Within DFT-r2SCAN, calcium pyroniobate (Ca2Nb2O7) (space group P-31m) is found to have a crystallographic density D_x of 2.95 g/cm3, an energy above the convex hull of competing phases of 124 meV/atom and a cohesive energy of the solid of 6.43 eV atom⁻¹. Experiment gives Ca2Nb2O7 (phase not stated) a density of 4.39 g/cm³.

wurtzite-stannite Cu2ZnGeS4 (space group Pmn21) was studied in r²SCAN+rVV10 with the gap of HSE06, with independent particles, where its highest principal refractive index n_max (λ → ∞) equals 2.68 and its effective single-oscillator energy equals 5.1 eV.

Within r²SCAN+DMFT at 600 K with a fixed double counting, paramagnetic, with an assumed rate for phonons, chromium(III) telluride (Cr2Te3) (space group P-31c) is found to have a dc resistivity ρ at T = 600 K (DMFT) of 454 μΩ cm.

Within DFT-r2SCAN, a (10-11)-oriented Chevrel-phase YMo6S8 surface is found to have a WF of 4.8 eV.

Within DFT-r2SCAN, MnPtSb (space group F-43m) is found to have a largest local moment of 4.12 μB, a μ_0M_s of 0.81 T, an unsigned degree of spin polarisation at E_F of 43 % and an energetic preference for ferromagnetism over the lowest-lying alternative ordering of 125 meV per magnetic atom. Experimentally, it has an ordered moment of 4.02 μB (half-Heusler, for Mn, spin moment only, XMCD sum rules) and a saturation magnetisation of 0.691 T (bulk value, approximate).

ZnIn2SnP4 (space group I-42m) was studied in DFT-r2SCAN, where its calculated energy gap equals 1.1 eV.

Within DFT-r2SCAN, a (0001)-oriented TmLu2Fe9 surface (space group R-3m) is found to have a surface energy of 1.9 J m⁻².

Within r²SCAN+rVV10, Sn2SeS (space group Pmn2_1) (temperature: 300) is found to have a κ_L along c at room temperature (r2SCAN-BTE) of 1.48 W m-1 K-1.

Within Boltzmann equation in r²SCAN, Al2Si2O7 (space group C2/c) is found to have an off-diagonal share of the lattice thermal conductivity at room temperature from r2SCAN Boltzmann transport of 2.49 %, a κ_ph anisotropy ratio (max/min, 300 K, r2SCAN-BTE) of 1.20, a lowest directional κ_L at room temperature (r2SCAN, phonon BTE) of 20.09 W m-1 K-1, a mode-averaged phonon linewidth normalized by frequency at room temperature with the r2SCAN meta-GGA of 0.7 % and a κ_l,avg at room temperature (r²SCAN) of 21.81 W m-1 K-1.

LiMgPdSn (space group F-43m) was studied in r²SCAN+rVV10, where its crystallographic density D_x equals 6.38 g/cm3, its energy above the convex hull of competing phases equals -38 meV/atom, its cohesive energy of the solid equals 3.44 eV atom⁻¹ and its electronic density of states at the Fermi level N(E_F) equals 0.26 per eV per atom.

Within HSE06 with spin-orbit coupling, Ag2HgGeSe2S2 (space group C2) is found to have an E_g,dir − E_g (HSE06+SOC) of 0.00 eV and a SOC-induced band gap narrowing (HSE06) of 0.05 eV.

Within r²SCAN+rVV10, Ag2BeSiTe4 (space group I-4) is found to have an aa component of the lattice thermal conductivity tensor at room temperature (BTE with r2SCAN force constants) of 1.57 W m-1 K-1, a κ_L along b at room temperature (r2SCAN, phonon BTE) of 1.57 W m-1 K-1, a κ_L along c at room temperature (r2SCAN-BTE) of 1.31 W m-1 K-1, a phonon mean free path at 50% cumulative lattice thermal conductivity at room temperature (BTE, r2SCAN) of 38.2 nm, an average lattice thermal conductivity κ_L at room temperature without isotope scattering (Boltzmann transport equation, r2SCAN) of 1.50 W m-1 K-1 and a four-phonon (4ph) share of scattering among the phonons responsible for heat transport at room temperature from the Peierls–Boltzmann equation in r2SCAN of 23.0 %.

Within r²SCANh, of the electrons alone, at long wavelengths, orthorhombic cadmium orthostannate is found to have an optical birefringence of 0.023 and an optical refractive index of 2.095.

Within DFT-r2SCAN, La4Mg3Rh2 (space group P2/m) is found to have a formation energy of -0.4 eV atom⁻¹.

NiV2O4(SO3)2 (space group P-1) was studied in r²SCAN+U, where its crystallographic density D_x equals 3.64 g/cm3 and its energy above the convex hull of competing phases equals 154 meV/atom.

Within TASK, R-niobia is found to have a calculated E_g,dir^TASK − E_g,fund^TASK of 0.63 eV.

PKU-5 (Al4B6O15) was studied in r²SCAN0, where its magnetization M equals 0.0 Bohr magnetons per atom.

Within phonons alone in PBEsol, at 300 K, TiNbB4 (space group Immm) is found to have an electron mean free path λ (300 K) of 17.9 nm.

LiSc5Cd6 (space group Immm) was studied in r²SCAN with the coupling to phonons, where its electronic heat capacity coefficient calculated with r2SCAN, after any correction for spin-orbit interaction equals 28.19 mJ/(mol K²).

Within r²SCAN+rVV10, Pb3TiO5 (space group P21) is found to have a crystallographic density D_x of 8.02 g/cm3, an energy above the convex hull of competing phases of 47 meV/atom and a cohesive energy of the solid of 5.13 eV atom⁻¹.

Within isotropic Eliashberg theory in r²SCAN, Nb3AlC2 (space group P6_3/mmc) is found to have a superconducting critical temperature T_c (isotropic Migdal–Eliashberg, r2SCAN) of 0.6 K.

Sr2Sn (space group Pnma) (temperature: 900, bands: hse06, doping: 20) was studied in r²SCAN's bands fitted to HSE06's (with spin-orbit coupling), where its E_g used (HSE06+SOC, < 0 for band overlap) equals 0.57 eV.

nickel chromate (NiCrO4) (space group Cmcm) was studied in DFT-r2SCAN, where its crystallographic density D_x equals 4.26 g/cm3, its energy above the convex hull of competing phases equals -93 meV/atom and its cohesive energy of the solid equals 4.88 eV atom⁻¹.

Fe5CoGa2 (space group Pbam) was studied in DFT-r2SCAN, where its crystallographic density D_x equals 8.21 g/cm3, its energy above the convex hull of competing phases equals 24 meV/atom, its cohesive energy of the solid equals 4.35 eV atom⁻¹ and its electronic density of states at the Fermi level N(E_F) equals 0.37 per eV per atom.

KNaMg2Si4O10F2 (space group C2/m) was studied in PBEsol, of the electrons alone, at long wavelengths, where its optical refractive index equals 1.578 and its optical birefringence equals 0.031.

La2Pd5Ga3 (space group P-4m2) was studied in DFT-r2SCAN, where its formation energy equals -0.8 eV atom⁻¹.

Within isotropic Eliashberg theory in r²SCAN, Sc5Si3 (space group P63/mcm) is found to have a T_c (iso. Eliashberg, r2SCAN, incl. any SOC correction) of 0.0 K.

Within DFT-r2SCAN, Tb6In2C (space group Fm-3m) is found to have an atomic volume of 26 A^3/atom.

Within DFT-r2SCAN, MgInGaTe4 (space group I-4) is found to have an atomic volume of 34 A^3/atom.

Within DFT-PBEsol, SrCu4Sn2 (space group I4/mcm) is found to have an incompressibility of 88 GPa.

Al5As3Se3 (space group Pmm2) was studied in r²SCAN+rVV10, where its magnetization M equals 0.0 Bohr magnetons per atom.

silver chromium diselenide (AgCrSe2) (space group R3m) was studied in DFT-HSE06, where its calculated energy gap equals 1.2 eV. Experiment gives it a band gap of 0.5 eV (ordered layered phase, single crystal, optical conductivity from reflectivity).